Calculated properties

Formula & Symmetry & Case & Theory & Remark & Result & lab value \\
\hline
Bi2SO5 & Aem2 & neutral H interstitial, 32-atom cell & PBE+D3(BJ) & - & calculated largest gap near EF 2.205 eV; calculated electronic gap between occupied and empty levels 0.000 eV & - \\
IrPtSi2 & Pmc21 & - & GGA-PBEsol & - & average volume per atom 15 A^3/atom & - \\
Mg3CTe & Pm-3m & neutral H interstitial, 35-atom cell, from the pure elements & GGA-PBEsol & - & ΔEf 0.6 eV & - \\
monoclinic LiGeTaO5 & C2/c, #15 & neutral tantalum vacancy (V_Ta), 32-atom supercell & DFT-LDA & - & net magnetic moment of the simulation cell (spin only) 5.001 μ_B; maximum spin magnetic moment on a single atom 0.540 μ_B & - \\
trigonal Sr2MgH6 (10-10) & P-3m1, #164 & 18.7 Å thick film & GGA-PBEsol & - & film thickness t from the outermost nuclear positions 17.46 Å; shortest interatomic distance 1.890 Å & - \\
monoclinic HfO2 & P21/c & neutral Hf vacancy, 24-atom cell & GGA-PBEsol & - & net magnetic moment of the simulation cell (spin only) 4 μ_B; maximum spin magnetic moment on a single atom 0.647 μ_B & - \\
cubic titanium orthosilicate & F-43m, #216 & neutral titanium vacancy (V_Ti), 24-site supercell, all Δμ = 0 relative to the elemental phases & GGA-PBE & - & ΔEf 16.7 eV & - \\
Al3InN4 & Pmmm & - & GGA-PBEsol & - & average volume per atom 9 A^3/atom & - \\
trigonal InAl2N2P & P3m1, #156 & - & GGA-PBEsol & - & DOS within ~0.2 eV of EF 0.083 states/eV per atom; polycrystalline shear modulus in the Voigt-Reuss-Hill approximation 50.03 GPa; E_Hill 132.2 GPa; C11 189.0 GPa; C12 86.15 GPa; C13 78.00 GPa & - \\
orthorhombic zinc silicon nitride (010) & - & 15.6 Å thick film & MACE-MPA-0 (machine-learned potential) & - & surface energy per unit area 2.1 J/m² & - \\
orthorhombic AgCu5Sn2 & Pmm2, #25 & substitutional lithium on the silver site (Li_Ag), 1 in every 4 substituted & r²SCAN & - & ΔE_sub -0.8 eV & - \\
monoclinic Pb3Sn2S4Se & Cm, #8 & neutral tin antisite on the lead site (Sn_Pb) (site 3 of 3), 30-site supercell, all Δμ = 0 relative to the elemental phases & PET-MAD-S 1.6 (machine-learned potential) & - & ΔEf 0.5 eV & - \\
orthorhombic WRu3O8 & Pmmm, #47 & neutral oxygen vacancy (V_O) (site 4 of 4), 24-atom supercell & optB86b-vdW & doubtful: the cells may differ in a second way, such as a distortion that only some of them made, so their differences needn't come from the stated change & DOS within ~0.4 eV of EF 0.790 states/eV per atom & - \\
alpha-SnSe & Pnma & sheet, 1 layer & DFT-LDA & - & ionization potential 4.6 eV & SnSe (orthorhombic (GeS-type, Pnma)): ionisation energy = 4.92 eV ((100) face, XPS secondary cut-off) \\
orthorhombic ScNbRu2Si2 & Pmn2_1, #31 & - & r²SCAN & - & E_f -0.8 eV per atom & - \\
rhodium & - & (111) slab, approximately 11 Å thick, with Ni on the outermost Rh sites & RPBE & - & WF 4.7 eV & - \\
PdNi & R-3m & - & MEAM (force field) & - & average volume per atom 13 A^3/atom & - \\
rhombohedral Li4AgCuSb2 (11-20) & R3m, #160 & 11.5 Å thick film & vdW-DF-C09 & doubtful: it includes the strain energy of another functional's geometry & surface energy per unit area 0.8 J/m² & - \\
orthorhombic Pt2GeSi (100) & Pmn2_1, #31 & 7.3 Å thick film & optB88-vdW & doubtful: it includes the strain energy of another functional's geometry & surface energy per unit area 1.4 J/m² & - \\
LiTiO2 & P4/mmm & - & AM05 & - & DOS within ~0.2 eV of EF 0.287 states/eV per atom; mean carrier speed at the Fermi energy 5.442 10⁵ m/s & - \\
rhombohedral Mg2SSe (11-20) & R-3m, #166 & 7.5 Å thick film & RPBE & - & electron affinity χ 3.5 eV & - \\
Heusler TiFe2Sn (110) & Fm-3m, #225 & 4.2 Å thick film & GGA-PBE & doubtful & WF 4.1 eV & - \\
rhombohedral Al4C3 & R-3m & N substituting for C (4-fold site), under -1.5% of biaxial strain in the (0001) plane, 1 in 12 & r²SCAN & - & calculated largest gap near EF 1.441 eV; calculated electronic gap between occupied and empty levels 0.000 eV & undoped Al4C3 (R-3m): band gap = 2.3 eV (single crystal, optical absorption) \\
PtPd3Ni2Si3 & Amm2 & (010) surface, 21.2 Å film & GGA-PBEsol & - & surface energy per unit area 2.1 J/m² & - \\
monoclinic Sb2SeSTe & Pm, #6 & - & r2SCAN+D4 & - & hole effective mass mh* harmonically averaged over directions 0.308 mₑ; ΔE_mix vs. R3m Sb2Se2Te and R3m Sb2S2Te 3.740 meV/atom & - \\
Ca2Mg2OF6 & Pmmn & - & GGA-PBEsol & - & electron band mass 0.50 mₑ & - \\
cubic Al4As3P & P-43m, #215 & - & GGA-PBE & - & Vickers hardness (empirical model) 6.279 GPa; polycrystalline longitudinal sound velocity 6.186 km s⁻¹; shear sound speed (polycrystalline) 3.546 km s⁻¹; Debye temperature from elastic constants 413.4 K & - \\
orthorhombic BaSrF2Cl2 & Imma, #74 & - & GGA-PBE & - & lattice parameter along the a axis 6.081 Å; unit-cell edge length b 6.123 Å; length of lattice vector c 14.37 Å; mass density 4.146 g/cc; ⟨dNN⟩ 2.768 Å; shortest interatomic distance 2.518 Å & - \\
1T-tin diselenide & P-3m1, #164 & nanosheet, layer number N = 1 & HSEsol & - & electron affinity χ 5.2 eV & SnSe2 (P-3m1): electron affinity = 5.18 eV (n-type) \\
monoclinic Sb3AsO6 & P2_1, #4 & - & rSCAN & - & hole effective mass mh* harmonically averaged over directions 1.387 mₑ & - \\
TaTi3Si4 & Pmmm & As substituting for Si (site 2 of 2), 6.25% As & SCAN & - & DOS within ~0.4 eV of EF 0.536 states/eV per atom & - \\
monoclinic MoW2S6 & Cm, #8 & nanosheet, 2-layer & r2SCAN+D3(BJ) & - & ⟨dNN⟩ 2.403 Å; thickness t measured between outermost atomic centres 9.319 Å; avg. interlayer spacing 6.203 Å & - \\